* tetragonal BaSr3Zr4O12 (P-42m), biaxial ε_∥ = -0.5%, (001) plane: PBE0 calculated bandgap energy 5.85 eV
* tetragonal CaAu2Se4 (I41/a), under 1 GPa pressure: HSE calculated min. direct gap 0.781 eV, median photon energy of the optical transitions 2.994 eV
* layered lithium chromite, +1.6% uniaxial deformation along [0001], cell otherwise fixed: r²SCAN (remark: not the ground state) directionally averaged hole effective mass (harmonic mean) 3.590 mₑ, largest on-site spin moment 2.873 μ_B, E_strain 1.235 meV/atom, longitudinal stress in uniaxial tension (+) or compression (−) 3.347 GPa [experiment: unstrained LiCrO2 (R-3m): ordered moment = 2.68 μB (for Cr, give or take 0.13)]
* HP1-silicon(IV) sulfide (P21/c), uniaxial strain ∥ [001]: -2.4%: GLLB-SC electron effective mass m* 0.70 mₑ
* cubic NaTaF6 (sodium hexafluorotantalate) (Fm-3m), biaxial ε_∥ = +1%, (111) plane: r²SCAN volume per atom 18.1 Å³ per atom
* tetragonal Cr5B3 (I4/mcm), biaxial ε_∥ = -0.75%, (001) plane: SCAN+rVV10 density of states within about 0.4 eV of the Fermi energy 0.729 states/eV per atom, E_strain 2.170 meV/atom, half-trace of the in-plane stress tensor (compression negative) -4.965 GPa
* BeCaO2 (I-42d), +1% biaxial strain in the (001) plane: GGA-PBEsol lowest photon energy hν with α ≥ 10 μm⁻¹ 5.600 eV, reflectance (589 nm) 10.99 %, 589 nm refractive index 1.992, imaginary part of the refractive index at 589 nm 0.000, 193 nm refractive index 2.573, imaginary part of the refractive index at 193 nm 0.719
* cubic perovskite potassium zinc trifluoride, biaxial ε_∥ = +2.4%, (110) plane: GGA-PBEsol E_strain 5.360 meV/atom, half-trace of the in-plane stress tensor (compression negative) 2.952 GPa
* hexagonal Na2AgCuTe2 (P-6m2): r2SCAN50 calculated min. direct gap 3.666 eV
* Al2O6BrCl (R3m), on the lattice of Tl2O6BrCl: mTASK calculated min. direct gap 3.184 eV
* rhombohedral Co2FeNiS6 (R3), uniaxial strain ∥ [0001]: -0.75%: SevenNet-l3i5 (machine-learned potential) E_strain 0.092 meV/atom, longitudinal stress in uniaxial tension (+) or compression (−) -0.267 GPa
* orthorhombic Pb3STe2 (Immm), biaxial ε_∥ = +1.5%, (010) plane: r²SCAN directionally averaged hole effective mass (harmonic mean) 0.146 mₑ, E_strain 5.321 meV/atom, half-trace of the in-plane stress tensor (compression negative) 1.731 GPa
* rhombohedral PdSe (palladium monoselenide) (R-3m): rVV10 volume per atom 20.5 Å³ per atom [experiment: PdSe (P42/mbc): volume = 19.50 Å³/atom (153 K, diffraction)]
* orthorhombic Sc4S3 (Cmmm), biaxial ε_∥ = -3%, (001) plane: PET-OMat-S (machine-learned potential) volume per atom 18.6 Å³ per atom
* Mg3Be2Se4Te (Imm2): HSE calculated min. direct gap 2.396 eV
* Cr3FeAl4 (P4/mmm): GGA-PBEsol (remark: not the ground state) density of states within about 0.2 eV of the Fermi energy 0.794 states/eV per atom, spin polarization near the Fermi level -34.64 %, largest on-site spin moment 2.431 μ_B
* tetragonal Pd4MnNi4 (I4/mmm): HSE12s calculated bandgap energy 0.00 eV
* monoclinic Pd4Ag3Sn2 (C2/m): HSE calculated bandgap energy 0.00 eV
* rhombohedral BeHg3STe3 (R3m): GGA-PBEsol formation energy per atom -0.12 eV per atom
* tetragonal NbIrCuAl (P42/mmc): PBEsol+DMFT largest long-lived d-shell local moment in the paramagnetic state 0.153 μ_B, max. instantaneous d moment 1.715 μ_B, quasiparticle mass enhancement 1/Z 1.088
* TiVS3Se (Pm): rVV10 formation energy per atom -1.11 eV per atom
* hexagonal NbC2 (niobium dicarbide) (P6/mmm): DFT-LDA density of states within about 0.2 eV of the Fermi energy 0.442 states/eV per atom, average v_F 8.494 10⁵ m/s
* monoclinic Mn2Ag2AsS6 (C2/m), C2/m atomic arrangement with 56% mixed pairs: r²SCAN (remark: doubtful) volume per atom 20.4 Å³ per atom
* rhombohedral Zn2STe (R3m): revM06 calculated bandgap energy 2.71 eV [experiment: ZnS0.5Te0.5 (alloy): band gap = 2.36 eV]
* tetragonal RuAu3Al4 (P4/mmm), same cell size and shape as RuPt3Al4: HSE calculated bandgap energy 0.00 eV
* tetragonal Ti2MnPt2CuAl2 (P-4m2): HSEsol calculated bandgap energy 0.00 eV
* AlAsO4 (Cmcm): rSCAN (remark: doubtful: it includes the strain energy of another functional's geometry) formation energy per atom -2.11 eV per atom [experiment: AlAsO4 (P3121): formation enthalpy = -1431.1 kJ/mol (298.15 K)]
* orthorhombic Mn3FeZn2Al2 (Fmmm): r²SCAN magnetic moment per atom 1.42 μB per atom
* NbWCN (Pm): PET-MAD-S 1.6 (machine-learned potential) volume per atom 12.9 Å³ per atom
* trigonal Rb2CuCrI6 (P-3m1): r2SCAN0 (remark: doubtful) calculated bandgap energy 2.09 eV
* monoclinic BaLaFeSnO6 (Pc), in the ferromagnetic phase: GGA-PBEsol calculated bandgap energy 0.44 eV
* orthorhombic LaMn2Sn2N (Cmmm), same cell size and shape as LaMn2Ge2N: r²SCAN density of states within about 0.4 eV of the Fermi energy 0.463 states/eV per atom, largest on-site spin moment 2.592 μ_B